Crystal; Space group; System; Functional; Remark; Result; measured
CdTeSe2; C2/m, No. 12; -; r²SCAN+D3(BJ); -; "electronic density of states near the Fermi level (within about 0.2 eV) 0.102 states/eV per atom; VRH shear modulus G 22.53 GPa; Hill-averaged Young's modulus 59.39 GPa; Poisson's ratio (Voigt–Reuss–Hill average) 0.318; longitudinal sound velocity v_l (polycrystalline) 3.642 km s⁻¹; polycrystalline shear wave velocity 1.881 km s⁻¹"; -
KAgPtF6; P312, No. 149; -; DFT (PBEsol); -; atomic volume 17.6 Å³ per atom; -
C2H6N4S2; P21/c; -; RS-DDH; -; calculated energy gap 3.68 eV; -
CaPt4Ag; F-43m, No. 216; -; DFT (PBEsol); doubtful; electronic density of states near the Fermi level (within about 0.2 eV) 0.536 states/eV per atom; -
L12 TiCo3; -; -1.5% biaxial strain in the (110) plane; PBEsol+DMFT; -; "long-time d-shell moment in the paramagnet (maximum over sites) 0.311 μ_B; max. instantaneous d moment 1.616 μ_B; effective mass enhancement 1.586"; -
Ba2Mg6GaSi2; Cm, No. 8; -; SevenNet-l3i5 (machine-learned potential); -; compression modulus 36 GPa; -
C6H3Cl3; C2/c, No. 15; -2.4% biaxial strain in the (001) plane; HSE06+D3; -; "calculated E_g^dir 4.882 eV; E_strained − E_unstrained 0.765 meV per atom; average in-plane stress (tensile positive) -0.374 GPa"; -
Sr2HfPtO6; Fm-3m; -; DFT (r2SCAN); -; enthalpy of formation -2.75 eV per atom; -
α-lead(IV) oxide; Pbcn, No. 60; -1.6% uniaxial strain along [001]; optPBE-vdW; -; "E_strained − E_unstrained 1.406 meV per atom; uniaxial normal stress (compression negative) -1.774 GPa"; -
VMoS2Se2; R3m, No. 160; -2.4% biaxial strain in the (0001) plane; BEEF-vdW; -; magnetic moment 0.14 μB/atom; -
BaCaAsBr; R-3m; -; SevenNet-0 (machine-learned potential); -; enthalpy of formation -1.62 eV per atom; -
Cd7Cu; Cmmm, No. 65; -; PET-MAD-S 1.6 (machine-learned potential); -; enthalpy of formation 0.02 eV per atom; -
CdGeTeO6; P312; -; DFT-LDA; -; calculated energy gap 2.05 eV; -
SnHg3S4; P-43m, No. 215; +2% biaxial strain in the (001) plane, other dimensions held; r²SCAN+SOC; -; electron band mass 0.35 m_e; -
C4H6N2Te2Ge; Pmmn, No. 59; at 1 GPa; GW (G0W0 from HSE06); -; calculated E_g^dir 4.891 eV; -
AgNi; P4/mmm, No. 123; -; SevenNet-l3i5 (machine-learned potential); -; atomic volume 14.5 Å³ per atom; -
ZnNbVO6; Cm, No. 8; -2% uniaxial strain along [100]; hybrid DFT (HSE06); -; "largest O–ligand distance in the first coordination shell 2.048 Å; ⟨ε_⊥⟩ 0.652 %"; -
FePt6Cu; P4/mmm, No. 123; -; hybrid DFT (HSE06); -; magnetic moment 0.69 μB/atom; FePt6Cu (alloy, Pm-3m): saturation moment per atom 0.5125 μB (5 K, SQUID magnetization at 5 T)
C4H5N3O2; P1; at 2 GPa; r²SCAN+D3(BJ); -; "lattice parameter along the a axis 3.594 Å; unit-cell parameter b 5.493 Å; cell parameter along the c axis 6.140 Å; density ρ 1.794 g/cm3; nearest-neighbor distance averaged over all atoms 1.169 Å; smallest first-neighbour distance of hydrogen 1.077 Å"; C4H5N3O2 (P1): a = 3.898, b = 5.723, c = 6.267 Å (single crystal, 104.8 K, single-crystal X-ray diffraction, on the paper's own axes)
Pb3CdSe4; P4/mmm, No. 123; -1.5% uniaxial strain along [110]; GFN1-xTB (tight binding); -; "E_strained − E_unstrained 3.902 meV per atom; uniaxial normal stress (compression negative) -3.378 GPa"; -
Cd5HgSe4Te2; P3m1; -; Stillinger-Weber (force field); -; lowest zone-center optical phonon frequency (negative if imaginary) 27.91 1/cm; -
Sr2Co4CuSb3; P-4m2, No. 115; -; DFT (PBEsol); -; "electronic density of states near the Fermi level (within about 0.2 eV) 0.963 states/eV per atom; spin polarisation of the electronic states near the Fermi level 19.57 %; highest spin moment of any atom 0.622 μ_B"; -
AlSiO3; P-31m, No. 162; +0.5% biaxial strain in the (0001) plane; hybrid DFT (HSE06); -; strain perpendicular to the (0001) plane -0.302 %; -
GaSe (gallium(II) selenide); P63/mmc, No. 194; -; r²SCAN+D3(BJ); -; atomic volume 24.2 Å³ per atom; GaSe (P-6m2): volume 24.14 Å³/atom (diffraction)